Relaxed structures from a DFT study of Pt on Pb's site in PbTiO3 (P4mm)

They can include metastable forms and reference structures, such as a clean host or a free molecule. Learned potentials proposed many of the starting structures, and made any amorphous part.

A periodic cell (O36Pb11PtTi12, charge +2), relaxed in r2SCAN with forces of up to 0.19 eV/Å left:
60
Lattice="7.6846 -3.8423 4.4826 3.8423 7.6846 -4.4826 -3.8423 7.6846 4.4826" pbc="T T T"
O 3.834 5.574 -2.717
Ti 5.709 5.756 -2.405
O 1.524 1.651 -0.559
O 1.887 5.837 -0.644
O 5.716 5.803 -0.638
O 1.871 9.601 -0.56
Pb 7.706 3.829 -0.006
Pb 3.894 3.962 0.043
Pb -0.011 7.714 0.115
Pb 3.825 7.708 0.102
Pb 7.631 7.735 0.088
Pb -0.04 11.54 0.12
Pb 3.815 11.527 0.129
Pt -0.006 0.645 0.387
O 1.567 0.062 1.558
O 7.738 2.084 1.626
O 5.686 3.857 1.615
O 9.946 3.918 1.55
O 5.881 -0.005 1.716
O 3.84 1.811 1.672
O -0.007 2.074 1.661
O 1.944 3.855 1.71
O 7.7 5.653 1.683
O -0.015 5.76 1.707
O 3.826 5.796 1.685
O 1.887 7.697 1.735
O 5.827 7.67 1.678
O 3.853 9.575 1.716
O 1.98 11.522 1.703
O -0.059 9.636 1.831
Ti 5.816 1.929 2.054
Ti 9.653 1.913 2.073
Ti 2.037 1.992 2.126
Ti 5.742 5.757 2.135
Ti 1.905 5.79 2.18
Ti 9.499 5.84 2.175
Ti 1.908 9.607 2.181
Ti 5.778 9.613 2.158
O 5.823 1.947 3.818
O 6.164 -2.189 3.877
O 2.001 1.859 3.875
O 5.779 5.749 3.891
O 1.88 5.799 3.94
O 1.958 9.635 3.943
O 5.799 9.607 3.911
O -1.929 5.77 3.955
Pb 7.677 0.225 4.483
Pb 3.875 3.788 4.508
Pb 0.023 7.62 4.545
Pb 3.871 7.696 4.532
O 3.84 5.704 6.005
O 3.849 1.928 6.128
O 1.882 3.846 6.117
O 5.754 3.833 6.138
O 5.735 0.01 6.205
O 0.006 5.884 6.223
O 5.645 7.657 6.242
Ti 2.008 5.716 6.561
Ti 5.689 5.701 6.618
Ti 5.734 1.939 6.686

A periodic cell (O36Pb11PtTi12, charge +4), relaxed in r2SCAN with forces of up to 0.28 eV/Å left:
60
Lattice="7.6846 -3.8423 4.4826 3.8423 7.6846 -4.4826 -3.8423 7.6846 4.4826" pbc="T T T"
O 3.663 6.331 -2.726
Ti 5.794 5.7 -2.355
O 1.831 9.458 -0.669
O 1.851 5.741 -0.574
O 5.719 5.699 -0.603
O 1.53 1.602 -0.463
Pb 7.575 3.781 -0.124
Pb 7.65 7.705 0.043
O 10.021 4.482 0.088
Pb 3.771 7.629 0.108
Pb -0.009 7.665 0.107
Pb 3.823 11.415 0.137
Pb 3.837 3.888 0.17
Pb -0.016 4.018 0.151
Pt 0.455 0.16 0.565
O 7.819 2.082 1.649
O 5.764 3.822 1.612
O 7.775 5.626 1.568
O 5.81 7.636 1.613
O 2.064 -0.008 1.703
O 5.823 -0.012 1.718
O 3.802 9.636 1.697
O 1.766 11.547 1.685
O 0.026 1.651 1.811
O 3.862 1.929 1.765
O 1.835 3.836 1.822
O 3.816 5.703 1.764
O 1.931 7.655 1.799
O -0.068 9.518 1.821
O -0.06 5.792 1.921
Ti 9.59 1.734 2.142
Ti 5.825 1.916 2.096
Ti 5.781 5.727 2.067
Ti 9.577 5.893 2.072
Ti 5.766 9.554 2.114
Ti 2.003 1.999 2.242
Ti 1.844 9.564 2.18
Ti 1.853 5.778 2.296
O 5.984 -1.937 3.845
O 5.888 5.787 3.828
O 5.881 1.911 3.851
O 5.752 9.402 3.85
O 1.934 9.593 3.944
O 1.962 1.915 3.99
O -2.429 6.227 4.043
O 1.926 5.775 4.083
Pb 3.897 7.671 4.431
Pb 3.903 3.786 4.479
Pb 7.602 7.543 4.482
Pb 0.087 7.71 4.584
O 3.899 5.754 6.043
O 3.866 1.874 6.092
O 1.946 3.832 6.142
O 5.714 3.826 6.123
O -0.008 5.712 6.206
O 5.837 7.617 6.311
O 5.792 0.034 6.402
Ti 1.994 5.699 6.38
Ti 5.672 5.646 6.717
Ti 5.621 2.053 6.783

A periodic cell (O36Pb11PtTi12, charge +4, atomic moments summing to 1.8 μB), relaxed in r2SCAN with forces of up to 0.16 eV/Å left:
60
Lattice="7.6846 -3.8423 4.4826 3.8423 7.6846 -4.4826 -3.8423 7.6846 4.4826" pbc="T T T"
Pt 3.844 7.678 -3.175
O 3.848 5.765 -2.881
Ti 5.911 5.641 -2.449
O 1.866 5.714 -0.664
O 5.852 5.735 -0.689
O 1.886 9.697 -0.686
O 2.019 2.03 -0.484
Pb 7.638 3.846 0.015
Pb 3.887 3.876 -0.003
Pb -0.023 11.434 0.039
Pb -0.083 7.687 0.096
Pb 3.821 7.725 0.148
Pb 7.631 7.768 0.055
O 1.925 -0.009 1.583
O 5.757 -0.011 1.649
O -0.003 1.906 1.589
O 3.879 1.924 1.626
O 7.667 1.903 1.642
O 9.61 3.845 1.582
O 1.917 3.884 1.641
O 3.826 5.769 1.586
O 7.644 5.785 1.635
O 1.905 7.692 1.621
O 5.734 7.695 1.593
O 3.847 9.608 1.619
O 5.779 3.849 1.655
O -0.01 5.77 1.659
O -0.005 9.616 1.675
O 1.939 11.49 1.678
Ti 2.047 2.057 2.007
Ti 9.474 5.91 2.038
Ti 9.49 1.79 2.066
Ti 5.765 1.919 2.098
Ti 1.902 5.792 2.081
Ti 5.716 5.775 2.078
Ti 1.915 9.577 2.11
Ti 5.769 9.586 2.208
Ti -1.92 9.571 2.257
O 1.958 1.966 3.77
O 5.715 5.883 3.844
O 5.783 1.862 3.863
O 1.947 5.802 3.855
O 5.631 9.375 3.946
O 1.966 9.557 3.881
O 5.675 -1.751 3.974
O -1.797 5.624 3.988
Pb 7.63 0.1 4.513
Pb 0.076 7.654 4.507
Pb 0.109 3.813 4.559
Pb 3.827 7.595 4.587
Pb 3.838 3.832 4.668
O 5.77 0.052 6.138
O 0.061 5.754 6.128
O 3.841 1.902 6.233
O 3.857 5.773 6.236
O 5.767 7.642 6.172
O 1.921 3.834 6.264
O 5.778 3.842 6.267
Ti 5.754 1.946 6.728
Ti 1.963 5.766 6.717

A periodic cell (O36Pb11PtTi12), relaxed in r2SCAN:
60
Lattice="7.6846 -3.8423 4.4826 3.8423 7.6846 -4.4826 -3.8423 7.6846 4.4826" pbc="T T T"
Pt 3.845 7.677 -2.925
O 3.848 5.661 -2.827
Ti 5.835 5.711 -2.413
O 1.883 5.745 -0.666
O 5.817 5.758 -0.656
O 1.9 9.632 -0.651
O 2.009 1.995 -0.566
Pb 3.856 3.864 0.009
Pb 7.702 3.859 0
Pb -0.01 11.514 0.019
Pb -0.032 7.682 0.076
Pb 3.855 7.711 0.147
Pb 7.67 7.725 0.055
Pb 3.878 11.506 0.064
O 2.021 0.003 1.643
O 5.744 -0.007 1.649
O 3.859 1.949 1.617
O 7.669 1.896 1.632
O -0.002 2.006 1.632
O 5.78 3.85 1.624
O 9.516 3.848 1.641
O 1.922 3.867 1.615
O -0.012 5.753 1.647
O 7.669 5.775 1.647
O 3.836 5.757 1.654
O 1.894 7.686 1.666
O 5.773 7.691 1.679
O -0.003 9.615 1.652
O 3.848 9.604 1.695
O 1.936 11.508 1.658
Ti 1.986 1.995 2.046
Ti 5.762 1.927 2.076
Ti 9.543 1.856 2.061
Ti 1.903 5.767 2.097
Ti 5.747 5.754 2.103
Ti 9.54 5.833 2.074
Ti 1.916 9.602 2.118
Ti 5.78 9.613 2.202
O 5.762 1.933 3.836
O 1.962 1.963 3.802
O 5.683 -1.836 3.916
O -1.835 5.692 3.93
O 1.912 5.744 3.855
O 5.761 5.75 3.861
O 5.711 9.531 3.943
O 1.91 9.606 3.876
Pb 7.653 0.013 4.487
Pb 3.833 7.64 4.54
Pb 0.015 7.66 4.492
Pb 3.838 3.833 4.632
O 5.747 0.029 6.143
O 0.028 5.739 6.128
O 5.746 7.657 6.137
O 3.845 1.922 6.197
O 1.914 3.837 6.196
O 5.785 3.841 6.186
O 3.845 5.766 6.192
Ti 5.756 1.938 6.672
Ti 5.766 5.745 6.659
Ti 1.944 5.762 6.658

A periodic cell (O36Pb11PtTi12, charge +1, atomic moments summing to 0.9 μB), relaxed in r2SCAN with forces of up to 0.19 eV/Å left:
60
Lattice="7.6846 -3.8423 4.4826 3.8423 7.6846 -4.4826 -3.8423 7.6846 4.4826" pbc="T T T"
Pt 3.842 7.683 -3.078
O 3.854 5.677 -2.867
Ti 5.864 5.643 -2.442
O 1.899 5.744 -0.68
O 5.836 5.733 -0.685
O 1.907 9.632 -0.673
O 2.01 2.003 -0.531
Pb 3.86 3.878 -0.001
Pb 7.655 3.858 0.018
Pb 7.649 7.744 0.044
Pb 3.909 11.49 0.049
Pb -0.042 7.686 0.069
Pb 3.865 7.712 0.17
O 1.918 -0.002 1.617
O 3.852 1.927 1.623
O -0.007 2.006 1.595
O 5.77 3.846 1.618
O 9.61 3.849 1.611
O 1.923 3.89 1.621
O 1.904 7.688 1.649
O 5.75 -0.006 1.665
O 7.674 1.915 1.651
O -0.012 5.763 1.655
O 3.835 5.768 1.652
O 7.667 5.752 1.652
O 5.776 7.687 1.681
O 0.002 9.607 1.668
O 3.85 9.59 1.687
O 1.942 11.486 1.655
Ti 1.994 2.056 2.023
Ti 9.535 1.801 2.053
Ti 5.758 1.926 2.088
Ti 1.898 5.787 2.1
Ti 5.737 5.753 2.115
Ti 9.524 5.893 2.059
Ti 1.916 9.581 2.124
Ti 5.78 9.613 2.226
O 5.75 1.944 3.846
O 1.949 1.958 3.776
O 5.676 -1.832 3.945
O 5.753 5.743 3.871
O 1.902 5.782 3.86
O 1.92 9.588 3.886
O -1.831 5.686 3.954
O 5.703 9.514 3.966
Pb 7.644 0.04 4.471
Pb 3.829 7.621 4.539
Pb 0.065 7.656 4.508
Pb 7.665 7.652 4.484
Pb 3.839 3.834 4.649
O 5.74 0.05 6.146
O 0.031 5.763 6.125
O 3.841 1.926 6.218
O 1.901 3.838 6.218
O 5.783 3.844 6.205
O 3.848 5.764 6.227
O 5.755 7.64 6.154
Ti 5.757 1.954 6.697
Ti 5.771 5.731 6.696
Ti 1.952 5.755 6.688

A periodic cell (O36Pb11PtTi12, charge +3, atomic moments summing to 0.9 μB), relaxed in r2SCAN with forces of up to 0.15 eV/Å left:
60
Lattice="7.6846 -3.8423 4.4826 3.8423 7.6846 -4.4826 -3.8423 7.6846 4.4826" pbc="T T T"
O 3.762 5.688 -2.408
Ti 5.643 5.81 -2.212
O 1.387 1.467 -0.594
O 5.789 5.795 -0.455
O 1.487 6.077 -0.474
O 1.506 9.293 -0.47
Pb 7.869 3.847 -0.057
Pb 7.69 7.647 -0.035
Pb 3.754 11.538 0.117
Pb 3.844 3.837 0.209
Pb 3.81 7.646 0.175
Pb -0.063 3.839 0.293
Pb 0.018 7.689 0.327
Pb -0.087 11.539 0.266
O 7.777 1.929 1.429
O 7.792 5.762 1.443
O 5.817 3.849 1.505
O 5.875 -0.019 1.679
O 5.878 7.703 1.716
O 3.859 9.626 1.731
O 1.872 11.537 1.702
O 3.871 1.948 1.752
O 1.869 3.848 1.765
O 9.558 3.84 1.758
O -0.068 5.812 1.808
O 3.851 5.758 1.779
O 1.857 7.691 1.758
O -0.073 9.571 1.811
Ti 5.851 9.661 1.833
O 1.994 -0.007 1.927
Ti 5.891 1.952 1.991
Ti 5.922 5.729 1.993
O -0.064 1.984 2.077
Ti 1.902 5.755 2.235
Ti 1.895 9.636 2.209
Ti 1.822 1.848 2.285
Ti 9.556 2.025 2.253
Ti 9.576 5.654 2.257
O 6.26 -2.422 3.612
O 6.273 10.104 3.607
O 6.172 2.181 3.741
O 6.192 5.499 3.747
O -2.449 6.227 3.895
O 1.888 5.844 3.993
O 1.92 9.599 3.955
O 1.922 1.821 4.053
Pb 4.003 3.824 4.243
Pb 3.853 7.707 4.486
Pb -0.093 7.718 4.713
O 3.934 1.944 5.797
O 1.924 3.834 5.785
O 3.926 5.724 5.783
O 5.841 3.846 5.943
O 0.041 5.728 6.206
Ti 1.983 5.693 6.317
O 5.719 0.045 6.407
O 5.693 7.644 6.357
Ti 5.634 1.943 6.635
Ti 5.624 5.74 6.625
Pt 3.819 3.844 8.25

A periodic cell (O36Pb11PtTi12, charge +2), relaxed in r2SCAN:
60
Lattice="7.6846 -3.8423 4.4826 3.8423 7.6846 -4.4826 -3.8423 7.6846 4.4826" pbc="T T T"
O 3.782 5.65 -2.586
Ti 5.659 5.784 -2.303
O 2.017 1.864 -0.649
O 1.581 5.548 -0.634
O 2.068 9.598 -0.646
O 5.778 5.763 -0.536
Pb 7.685 3.845 0.086
Pb 3.842 3.869 0.145
Pb 7.644 7.627 0.118
Pb 0.084 7.72 0.054
Pb 3.77 11.443 0.078
Pb 0.041 11.659 0.087
Pb 3.888 7.689 0.177
Pb -0.005 4.275 0.319
O -0.012 1.795 1.4
O 7.647 1.831 1.539
O 5.695 -0.036 1.632
O 1.761 3.867 1.664
O 7.711 5.841 1.741
O 0.041 9.568 1.684
O 1.912 11.501 1.719
O 2.01 -0.027 1.801
O 3.815 1.995 1.751
O 5.83 3.833 1.768
O 3.829 5.675 1.82
O 0.006 5.867 1.786
O 1.957 7.662 1.808
O 5.715 7.658 1.755
O 3.841 9.585 1.76
O 9.443 3.79 1.859
Ti 9.581 1.917 2.046
Ti 1.905 1.84 2.106
Ti 5.8 1.858 2.051
Ti 9.623 5.675 2.089
Ti 5.789 5.727 2.233
Ti 1.943 9.631 2.227
Ti 5.759 9.6 2.238
Ti 1.973 5.8 2.299
O 5.656 -1.99 3.835
O 6.072 1.739 3.845
Pt 7.676 -2.006 3.857
O 1.77 1.877 3.857
O 5.78 5.707 4.004
O -1.969 5.761 3.967
O 5.746 9.568 3.993
O 1.882 9.664 3.985
O 1.966 5.691 4.065
Pb 3.855 7.702 4.515
Pb 3.8 3.742 4.597
Pb -0.164 7.663 4.566
O 5.903 0.03 6.115
O 1.926 3.783 6.144
O 5.74 3.817 6.119
O 5.731 7.624 6.074
O 3.835 1.841 6.197
O -0.048 5.696 6.158
O 3.825 5.704 6.292
Ti 1.765 5.731 6.449
Ti 5.882 5.764 6.447
Ti 5.688 1.982 6.706

A periodic cell (O69Pb22PtTi23, charge +2), relaxed in r2SCAN:
115
Lattice="-11.5269 3.8423 0 0 -11.5269 4.4826 -3.8423 7.6846 8.9651" pbc="T T T"
O -1.57 0.08 1.567
O -9.959 3.921 1.568
O -3.811 -1.752 1.674
O -9.522 0.006 1.68
O -5.857 0.031 1.665
O -11.53 1.743 1.734
O -3.832 1.818 1.687
O -7.735 2.092 1.657
Ti -9.6 -1.914 2.127
Ti -5.759 -1.891 2.116
Ti -1.869 -1.926 2.074
Ti -9.666 1.917 2.071
Ti -5.813 1.934 2.101
Ti -2.032 2.005 2.163
O -1.91 -1.859 3.836
O -9.622 1.982 3.833
O -10.001 -6.051 3.902
O -5.701 -5.785 3.92
O -1.898 -5.745 3.904
O -9.607 -1.907 3.893
O -5.787 -1.919 3.88
O -5.796 1.942 3.856
O -1.968 1.935 3.909
O -9.546 5.772 3.903
Pb -7.694 -7.724 4.493
Pb -3.886 -7.602 4.544
Pb -11.51 -3.622 4.482
Pb -3.805 -3.786 4.571
Pb -7.609 -3.724 4.554
Pb -3.852 0.011 4.608
Pb -11.508 0.098 4.571
Pb -7.69 0.062 4.582
Pb -3.866 3.841 4.622
Pb -11.52 3.854 4.587
Pb -7.676 3.854 4.617
Pt -11.526 -7.033 4.882
O -5.684 -7.687 6.104
O -7.695 -5.872 6.148
O -3.825 -5.728 6.133
O -5.805 -3.839 6.143
O -7.683 -1.903 6.138
O -1.944 -7.677 6.163
O -11.525 -5.595 6.152
O -9.567 -3.831 6.173
O -1.901 -3.812 6.166
O -11.509 -1.918 6.154
O -3.844 -1.921 6.192
O -9.607 0.029 6.18
O -5.772 0.01 6.183
O -7.688 1.937 6.197
O -3.85 1.921 6.204
O -11.518 1.951 6.176
O -13.453 3.85 6.181
O -5.76 3.849 6.211
O -9.599 3.857 6.199
O -11.524 5.781 6.19
O -7.674 5.784 6.208
O -13.458 7.691 6.201
Ti -5.74 -5.766 6.573
Ti -9.494 -5.679 6.639
Ti -1.904 -5.729 6.603
Ti -9.59 -1.878 6.632
Ti -5.762 -1.899 6.638
Ti -13.447 5.762 6.648
Ti -9.604 5.77 6.649
Ti -1.908 -1.898 6.656
Ti -9.602 1.945 6.671
Ti -5.769 1.926 6.665
Ti -5.747 5.766 6.667
O -5.759 -5.777 8.326
O -13.434 -1.907 8.356
O -9.589 -1.894 8.389
O -5.788 -1.913 8.393
O -13.416 1.936 8.413
O -9.614 1.935 8.43
O -5.781 1.91 8.424
O -13.431 5.742 8.41
O -9.593 5.793 8.413
O -5.746 5.785 8.42
O -13.478 9.63 8.405
Pb -3.837 -3.913 8.982
Pb -3.846 3.875 9.04
Pb -7.689 7.65 9.003
Pb -11.548 7.671 9.04
Pb -11.54 -3.811 9.126
Pb -7.677 -3.843 9.096
Pb -11.508 -0.017 9.081
Pb -7.661 -0.015 9.125
Pb -3.84 0.03 9.06
Pb -11.537 3.824 9.116
Pb -7.687 3.834 9.074
O -3.839 -1.966 10.496
O -3.845 -5.758 10.639
O -5.75 -3.855 10.595
O -13.447 -0.01 10.594
O -9.597 -3.829 10.675
O -11.532 -1.919 10.677
O -9.613 0.001 10.678
O -5.695 -0.032 10.733
O -7.679 1.877 10.675
O -3.839 1.971 10.663
O -13.511 3.809 10.729
O -5.848 3.849 10.66
O -9.545 3.856 10.68
O -11.523 5.711 10.653
O -7.634 -1.917 10.768
O -11.565 1.935 10.785
Ti -5.674 -1.991 11.077
Ti -13.474 -1.917 11.134
Ti -9.593 -1.916 11.129
Ti -13.516 1.852 11.072
Ti -9.599 1.926 11.124
Ti -5.759 1.927 11.102
O -5.365 -2.211 12.869
O -9.642 -1.893 12.887

A periodic cell (O69Pb22PtTi23), relaxed in r2SCAN:
115
Lattice="-11.5269 3.8423 0 0 -11.5269 4.4826 -3.8423 7.6846 8.9651" pbc="T T T"
Pt -11.519 3.846 1.584
O -3.858 -1.937 1.663
O -9.583 -0.02 1.672
O -5.739 0.007 1.679
O -2.006 0.011 1.665
O -11.517 1.831 1.665
O -7.657 1.908 1.669
O -3.852 1.95 1.669
O -9.503 3.848 1.669
Ti -1.977 -1.979 2.09
Ti -9.606 -1.933 2.133
Ti -5.769 -1.909 2.125
Ti -9.535 1.863 2.103
Ti -5.755 1.933 2.135
Ti -1.972 1.999 2.104
O -1.941 -1.937 3.843
O -5.764 -5.756 3.896
O -1.908 -5.764 3.889
O -9.605 -1.918 3.892
O -5.751 -1.907 3.884
O -9.573 1.902 3.856
O -5.757 1.93 3.895
O -1.935 1.955 3.858
O -9.569 5.79 3.861
O -9.526 -5.691 3.957
Pb -7.683 -7.679 4.524
Pb -11.521 -3.838 4.523
Pb -3.859 -7.651 4.551
Pb -7.655 -3.811 4.56
Pb -3.84 -3.826 4.579
Pb -11.518 0.009 4.578
Pb -7.667 0.007 4.595
Pb -3.834 0.01 4.584
Pb -11.517 3.853 4.641
Pb -7.659 3.858 4.606
Pb -3.838 3.874 4.619
O -11.515 -5.668 6.149
O -5.77 -7.672 6.164
O -1.923 -7.651 6.154
O -7.652 -5.733 6.161
O -3.828 -5.746 6.157
O -9.585 -3.808 6.161
O -5.746 -3.828 6.162
O -1.915 -3.826 6.15
O -11.517 -1.908 6.155
O -7.673 -1.901 6.177
O -3.831 -1.914 6.156
O -9.597 0.014 6.16
O -5.744 0.007 6.163
O -11.521 1.918 6.177
O -7.676 1.921 6.178
O -3.833 1.932 6.173
O -9.584 3.846 6.182
O -5.76 3.848 6.189
O -13.451 3.85 6.178
O -11.52 5.78 6.185
O -7.671 5.768 6.188
O -13.445 7.691 6.19
Ti -5.733 -5.753 6.62
Ti -9.527 -5.689 6.589
Ti -1.908 -5.733 6.614
Ti -9.6 -1.896 6.624
Ti -5.75 -1.917 6.623
Ti -1.922 -1.916 6.627
Ti -9.599 1.921 6.633
Ti -5.754 1.922 6.628
Ti -13.445 5.773 6.638
Ti -9.59 5.77 6.63
Ti -5.748 5.771 6.702
O -5.742 -5.753 8.378
O -13.445 -1.901 8.371
O -9.605 -1.913 8.383
O -5.74 -1.928 8.38
O -13.455 1.909 8.382
O -9.608 1.913 8.39
O -5.753 1.915 8.386
O -5.824 5.698 8.444
O -13.447 5.764 8.395
O -9.591 5.766 8.388
O -13.367 9.538 8.44
Pb -7.703 3.819 9.041
Pb -3.839 3.845 9.006
Pb -11.497 7.668 9.037
Pb -7.663 7.699 9.001
Pb -11.533 -3.823 9.088
Pb -7.651 -3.839 9.097
Pb -3.837 -3.845 9.138
Pb -11.542 -0.002 9.095
Pb -7.67 -0.018 9.086
Pb -3.839 -0.022 9.089
Pb -11.54 3.824 9.093
O -3.837 1.925 10.644
O -9.608 3.84 10.649
O -5.772 3.819 10.632
O -11.525 5.758 10.649
O -3.836 -5.772 10.711
O -9.594 -3.84 10.655
O -5.768 -3.844 10.707
O -11.527 -1.926 10.664
O -7.674 -1.917 10.663
O -3.834 -1.913 10.705
O -13.429 -0.002 10.708
O -9.605 0 10.656
O -5.754 -0.011 10.662
O -11.53 1.92 10.666
O -7.683 1.908 10.653
O -13.446 3.831 10.667
Ti -9.599 -1.918 11.101
Ti -9.605 1.926 11.101
Ti -5.758 1.907 11.095
Ti -13.448 -1.913 11.181
Ti -5.745 -1.929 11.171
Ti -13.45 1.909 11.181
O -9.597 -1.918 12.86
O -5.829 -1.847 12.913

A periodic cell (O69Pb22PtTi23, charge +1, atomic moments summing to 0.9 μB), relaxed in r2SCAN:
115
Lattice="-11.5269 3.8423 0 0 -11.5269 4.4826 -3.8423 7.6846 8.9651" pbc="T T T"
Pt -11.514 3.851 1.442
O -11.518 1.843 1.616
O -3.851 -1.913 1.669
O -9.583 -0.04 1.676
O -5.75 0.011 1.676
O -1.905 0.01 1.654
O -7.657 1.933 1.672
O -3.842 1.926 1.683
O -9.596 3.853 1.652
Ti -9.604 -1.958 2.144
Ti -1.991 -2.043 2.071
Ti -5.773 -1.909 2.13
Ti -9.518 1.804 2.074
Ti -5.751 1.936 2.143
Ti -1.983 2.06 2.099
O -1.932 -1.947 3.821
O -9.579 1.898 3.824
O -1.924 1.962 3.848
O -9.567 5.797 3.849
O -5.766 -5.772 3.912
O -1.905 -5.773 3.902
O -9.599 -1.927 3.902
O -5.755 -1.908 3.889
O -5.756 1.932 3.9
O -1.988 -9.53 3.986
O -9.513 -5.686 3.995
Pb -7.622 -7.658 4.533
Pb -3.849 -7.633 4.543
Pb -11.509 -3.807 4.522
Pb -7.632 -3.787 4.557
Pb -3.835 -3.82 4.59
Pb -11.509 0.017 4.582
Pb -7.66 0.015 4.604
Pb -3.833 0.016 4.59
Pb -7.647 3.863 4.612
Pb -3.833 3.884 4.639
Pb -11.508 3.858 4.664
O -11.511 -5.672 6.121
O -5.75 -7.672 6.165
O -1.917 -7.63 6.174
O -7.649 -5.755 6.172
O -3.821 -5.739 6.169
O -9.578 -3.785 6.178
O -5.75 -3.827 6.171
O -1.907 -3.815 6.154
O -11.51 -1.901 6.173
O -7.67 -1.891 6.192
O -3.826 -1.909 6.159
O -9.595 0.025 6.171
O -5.74 0.009 6.168
O -11.514 1.93 6.175
O -7.676 1.928 6.186
O -3.827 1.933 6.186
O -9.586 3.849 6.183
O -5.755 3.849 6.204
O -13.438 3.851 6.17
O -11.513 5.775 6.186
O -7.668 5.767 6.195
O -13.436 7.689 6.209
Ti -5.718 -5.746 6.633
Ti -1.9 -5.708 6.632
Ti -9.505 -5.624 6.583
Ti -9.593 -1.871 6.649
Ti -5.746 -1.912 6.635
Ti -1.918 -1.911 6.639
Ti -5.752 1.919 6.638
Ti -13.442 5.77 6.647
Ti -9.581 5.774 6.636
Ti -9.595 1.926 6.65
Ti -5.744 5.769 6.724
O -5.73 -5.747 8.388
O -13.441 -1.879 8.388
O -9.6 -1.893 8.407
O -5.73 -1.925 8.391
O -13.452 1.914 8.392
O -9.602 1.922 8.407
O -5.752 1.909 8.397
O -13.44 5.754 8.405
O -9.576 5.784 8.397
O -5.833 5.687 8.467
O -13.358 9.528 8.469
Pb -7.716 3.796 9.032
Pb -3.836 3.811 8.991
Pb -11.493 7.65 9.021
Pb -7.713 7.696 9.009
Pb -11.531 -3.813 9.101
Pb -7.634 -3.83 9.111
Pb -11.545 0.001 9.117
Pb -7.663 -0.029 9.101
Pb -3.837 -0.047 9.105
Pb -11.543 3.806 9.103
Pb -3.829 -3.842 9.169
O -5.766 3.798 10.639
O -3.831 -5.774 10.743
O -9.59 -3.84 10.668
O -5.768 -3.846 10.737
O -11.521 -1.924 10.688
O -7.668 -1.921 10.687
O -3.83 -1.917 10.747
O -13.421 -0.003 10.746
O -9.602 0 10.681
O -5.75 -0.023 10.684
O -11.524 1.922 10.691
O -7.678 1.903 10.67
O -3.834 1.913 10.657
O -13.439 3.82 10.687
O -9.594 3.842 10.665
O -11.521 5.752 10.656
Ti -9.593 -1.915 11.11
Ti -9.6 1.927 11.112
Ti -5.753 1.881 11.109
Ti -13.442 -1.914 11.21
Ti -5.741 -1.939 11.21
Ti -13.445 1.902 11.218
O -9.59 -1.92 12.876

A periodic cell (O36Pb11PtTi12, charge +2), relaxed in HSE06 with forces of up to 0.40 eV/Å left:
60
Lattice="7.6846 -3.8423 4.4826 3.8423 7.6846 -4.4826 -3.8423 7.6846 4.4826" pbc="T T T"
O 3.828 5.565 -2.723
Ti 5.697 5.749 -2.395
O 1.891 5.837 -0.672
O 5.708 5.8 -0.67
O 1.506 1.632 -0.575
O 1.872 9.608 -0.596
Pb 7.71 3.819 0.031
Pb -0.005 4.076 0.033
Pb 3.897 3.955 0.077
Pb -0.012 7.726 0.149
Pb 3.825 7.721 0.126
Pb 7.629 7.745 0.119
Pb -0.04 11.534 0.153
Pb 3.816 11.526 0.169
Pt -0.004 0.656 0.403
O 9.963 3.927 1.548
O 1.55 0.072 1.558
O 7.743 2.076 1.622
O 5.693 3.853 1.606
O 5.879 -0.014 1.718
O 3.839 1.813 1.678
O -0.007 2.077 1.655
O 1.951 3.858 1.702
O 7.702 5.657 1.68
O -0.014 5.764 1.699
O 3.828 5.797 1.666
O 1.889 7.704 1.723
O 5.827 7.671 1.668
O 3.853 9.585 1.713
O 1.968 11.52 1.702
O -0.067 9.626 1.835
Ti 5.819 1.925 2.063
Ti 9.659 1.906 2.085
Ti 2.04 2 2.131
Ti 5.74 5.759 2.129
Ti 1.91 5.796 2.173
Ti 9.495 5.848 2.174
Ti 1.907 9.605 2.191
Ti 5.777 9.612 2.161
O 1.996 1.878 3.846
O 5.831 1.949 3.786
O 5.761 5.744 3.845
O 6.188 -2.206 3.863
O -1.943 5.774 3.912
O 1.896 5.807 3.893
O 1.958 9.627 3.913
O 5.804 9.603 3.871
Pb 3.873 3.798 4.533
Pb 0.031 7.607 4.589
Pb 3.87 7.684 4.573
O 3.839 5.701 6.018
O 3.846 1.932 6.118
O 5.751 3.841 6.134
O 1.885 3.856 6.12
O 5.729 0.013 6.196
O 0.006 5.874 6.222
O 5.648 7.648 6.246
Ti 2.019 5.706 6.588
Ti 5.688 5.692 6.64
Ti 5.73 1.94 6.684

A periodic cell (O36Pb11PtTi12, charge +1, net moment 1 μB), relaxed in HSE06:
60
Lattice="7.6846 -3.8423 4.4826 3.8423 7.6846 -4.4826 -3.8423 7.6846 4.4826" pbc="T T T"
Pt 3.841 7.682 -3.067
O 3.848 5.694 -2.871
Ti 5.861 5.639 -2.432
O 1.893 5.73 -0.703
O 5.833 5.719 -0.713
O 1.901 9.647 -0.699
O 2 1.992 -0.569
Pb 3.864 3.884 0.033
Pb 7.658 3.857 0.047
Pb -0.02 11.505 0.042
Pb -0.036 7.687 0.116
Pb 7.644 7.748 0.083
Pb 3.911 11.487 0.087
Pb 3.864 7.713 0.189
O 1.897 -0.004 1.624
O 3.85 1.924 1.619
O 7.675 1.918 1.649
O -0.006 1.988 1.592
O 5.767 3.849 1.613
O 9.63 3.846 1.626
O 1.927 3.885 1.62
O 3.84 5.771 1.645
O 7.671 5.751 1.649
O 5.755 -0.001 1.655
O -0.007 5.761 1.657
O 1.912 7.686 1.65
O 5.776 7.688 1.672
O 0.003 9.605 1.673
O 3.849 9.59 1.68
O 1.941 11.486 1.658
Ti 2.001 2.055 2.032
Ti 9.528 1.797 2.069
Ti 5.756 1.93 2.093
Ti 1.902 5.782 2.105
Ti 5.74 5.755 2.119
Ti 9.522 5.894 2.072
Ti 1.915 9.581 2.13
Ti 5.778 9.614 2.225
O 1.958 1.972 3.748
O 5.748 1.942 3.812
O 5.756 5.743 3.837
O 1.908 5.778 3.827
O 5.683 -1.832 3.903
O -1.838 5.691 3.915
O 5.71 9.522 3.927
O 1.921 9.59 3.854
Pb 7.642 0.029 4.509
Pb 0.069 7.656 4.529
Pb 3.823 7.622 4.571
Pb 3.844 3.838 4.685
O 5.743 0.043 6.142
O 0.021 5.768 6.126
O 3.839 1.927 6.212
O 1.899 3.84 6.216
O 5.779 3.842 6.206
O 3.843 5.766 6.219
O 5.754 7.643 6.151
Ti 5.759 1.95 6.695
Ti 5.768 5.732 6.695
Ti 1.948 5.76 6.683
